Calculated properties

[r2SCAN+U] monoclinic Ta₇Cu₆LuO₂₂ (P2/c, monoclinic): bulk modulus B_0 = 201 GPa
[r2SCAN meta-GGA] orthorhombic platinum monosilicide: bulk modulus B_0 = 189 GPa
[r2SCAN meta-GGA] BiGaO3 (Pmc21): bulk modulus B_0 = 104 GPa
[r2SCAN+rVV10] trigonal SnAl₃KP₄ (P3m1, trigonal): bulk modulus B_0 = 62 GPa
[r2SCAN+D4] rhombohedral Zr₂CI₂ (R3̄m, rhombohedral): bulk modulus B_0 = 45 GPa
[r2SCAN meta-GGA] KSbO3-type Os₃Bi₃O₁₁: bulk modulus B_0 = 176 GPa
[r2SCAN meta-GGA] triclinic Nb₁₀Ta₅Ba₂O₃₂ (P1, triclinic): bulk modulus B_0 = 141 GPa
[r2SCAN+rVV10] tetragonal PbSrS₂ (P4/mmm, tetragonal): bulk modulus B_0 = 57 GPa
[r2SCAN meta-GGA] hexagonal LaP (lanthanum monophosphide) (P6₃/mmc, hexagonal): bulk modulus B_0 = 75 GPa [observed: LaP (Fm-3m): bulk modulus 67 GPa]
[r2SCAN meta-GGA] MgCdGe2P4 (I-4): bulk modulus B_0 = 73 GPa
[r2SCAN+rVV10] W3Mn (Fm-3m): bulk modulus B_0 = 259 GPa
[r2SCAN meta-GGA] trigonal MoB₃As₅ (P3m1, trigonal): bulk modulus B_0 = 132 GPa
[r2SCAN+rVV10] trigonal HfPd₂Se₂S₄ (P3̄m1, trigonal): bulk modulus B_0 = 39 GPa
[r2SCAN meta-GGA] distorted-rutile niobium(IV) oxide (I4₁/a, tetragonal): bulk modulus B_0 = 237 GPa [observed: bulk modulus 236 GPa (distorted rutile (alpha), single crystal, ultrasonic measurements)]
[r2SCAN meta-GGA] monoclinic Rh₃BiO₆ (C2/m, monoclinic): bulk modulus B_0 = 133 GPa
[r2SCAN meta-GGA] InTaS2 (P-6m2): bulk modulus B_0 = 58 GPa
[r2SCAN meta-GGA] epsilon-Cu₁₅Si₄: bulk modulus B_0 = 164 GPa
[r2SCAN meta-GGA] orthorhombic WTaTlO₆ (Ima2, orthorhombic): bulk modulus B_0 = 97 GPa
[r2SCAN meta-GGA] monoclinic Ru₂Ta₃ (C2/m, monoclinic): bulk modulus B_0 = 257 GPa
[DFT (PBEsol)] La2RuIrB2 (P21): bulk modulus B_0 = 110 GPa
[r2SCAN meta-GGA] cubic PaAlBa₂O₆ (Fm3̄m, cubic): bulk modulus B_0 = 153 GPa
[r2SCAN meta-GGA] trigonal CdPdHf₂Mg₂B₆ (P3m1, trigonal): bulk modulus B_0 = 148 GPa
[r2SCAN meta-GGA] TiN3 (P4/nmm): bulk modulus B_0 = 48 GPa
[r2SCAN+U] Mo2O3 (P6322): bulk modulus B_0 = 182 GPa
[r2SCAN+rVV10] HfSBr (R3m): bulk modulus B_0 = 43 GPa
[r2SCAN meta-GGA] tetragonal Sn₁₂Zn₂K₄Ge₉ (P4₂/mmc, tetragonal): bulk modulus B_0 = 44 GPa
[r2SCAN+rVV10] trigonal PbS₂ (lead disulfide) (P3̄m1, trigonal): bulk modulus B_0 = 34 GPa
[r2SCAN+rVV10] xenotime yttrium(III) phosphate: bulk modulus B_0 = 156 GPa [observed: bulk modulus 149 GPa (zircon, 300 K, synchrotron powder XRD)]
[r2SCAN meta-GGA] rhombohedral Al₆Zn₈Cu₃Ca₂ (R3̄m, rhombohedral): bulk modulus B_0 = 89 GPa
[r2SCAN+rVV10] hexagonal TaTiN₂ (P6₃/mmc, hexagonal): bulk modulus B_0 = 321 GPa
[r2SCAN meta-GGA] tetragonal Mn₃SbN (manganese antimony nitride) (P4̄m2, tetragonal): bulk modulus B_0 = 83 GPa
[r2SCAN meta-GGA] tetragonal Y₅As₄Se (I4/m, tetragonal): bulk modulus B_0 = 83 GPa